Simulation summary

When TaNbCN (Pmm2, no. 25) is calculated with PET-OMat-S (machine-learned potential), the formation energy from the elements is -0.8 eV atom⁻¹.

We ran r2SCAN+D3(BJ) on NbWMo2S8 (Imm2) (+0.5% biaxial strain in the (010) plane) and found that its a-axis lattice constant is 3.228 Å, its length of lattice vector b is 24.40 Å, its unit-cell parameter c is 5.598 Å, its density is 5.462 g/cm³, its average nearest-neighbor distance is 2.413 Å and its minimum first-shell coordination distance d_min of S is 2.401 Å.

When a 2D sheet of TiReS₄ is calculated with PW91, the work function is 5.9 eV.

When Tl5GaBi6 (I4/mmm) is calculated with PBEsol, the formation energy from the elements is 0.1 eV atom⁻¹.

In the lab, Ba3SrTa2O9 (P63/mmc) shows a volume of 16.34 Å³/atom (diffraction). When Ba₃SrTa₂O₉ (P6₃/mmc, no. 194) is calculated with PET-OMAD-S+D3(BJ) (machine-learned potential), the mean atomic volume is 16 Å³/atom.

When YTaSe₄ (C2/c, no. 15) is calculated with r²SCAN, the formation energy from the elements is -1.3 eV atom⁻¹.

We ran PET-OMat-S (machine-learned potential) on NbTi₅C₂N₂ (C2, no. 5) (-2% biaxial strain in the (001) plane) and found that its mean atomic volume is 12 Å³/atom.

We ran PBE on WMo₃O₁₂ (Pm, no. 6) (-1% biaxial strain in the (001) plane) and found that its hole effective mass (harmonic mean over directions) is 1.732 m_e.